## Ba2V3O9 (P2_1, monoclinic)
r²SCAN+U results
density: 4.54 g/cm³
energy above competing phases: -1 meV/atom

## TlHgF3 (Pm-3m)
DFT-HSE06 results
calculated band gap: 3.3 eV

## CdCo2O4 (Fd-3m, cubic)
r²SCAN+U results
energy of formation: -1.3 eV/atom

## Hf5Ge3O16 (P3_1, trigonal)
DFT-HSE06 results
energy of formation: -2.9 eV/atom

## Ac2NiMnO6 (I4/m), transition: Curie
r²SCAN+U fit to orders results
Curie-Weiss temperature by the fit to orders: 432 K
magnon bandwidth by the fit to orders: 245 meV
spin-wave stiffness by the fit to orders: 158 meV Å²

## CsCrBr3 (C2/c, monoclinic)
r²SCAN+U results
bulk modulus: 14 GPa

## EuCu2Sb2 (P4/nmm, tetragonal)
DFT-r2SCAN results
largest atomic moment: 6.87 μB
magnetisation: 0.00 T
size of the spin polarisation at Fermi level: 0.0 %
lead of parallel spins over the best other order: -1 meV per magnetic atom
experiment: ordered moment 7.08 μB (for Eu, 0.4 K, neutron powder diffraction)

## LuHfCo6B4 (P6/mmm, hexagonal)
DFT-r2SCAN results
bulk modulus: 245 GPa